First-principles data

According to PET-OMat-S (machine-learned potential), rhombohedral Ta2Ag3W3 (R-3m) has a mean atomic volume of 17.0 Å³ per atom.

At the MACE-MPA-0+D3(BJ) (machine-learned potential) level, cubic perovskite lanthanum aluminate shows a mean atomic volume of 10.9 Å³ per atom. When it is measured, the volume is 11.08 Å³/atom (diffraction).

According to GGA-PBE, tetragonal LaBiAl2O6 (I-42m) has a mean atomic volume of 11.1 Å³ per atom.

According to MACE-MPA-0 (machine-learned potential), NiAs-type iron selenide has a mean atomic volume of 16.0 Å³ per atom. In experiments on it, the volume is 17.06 Å³/atom (diffraction).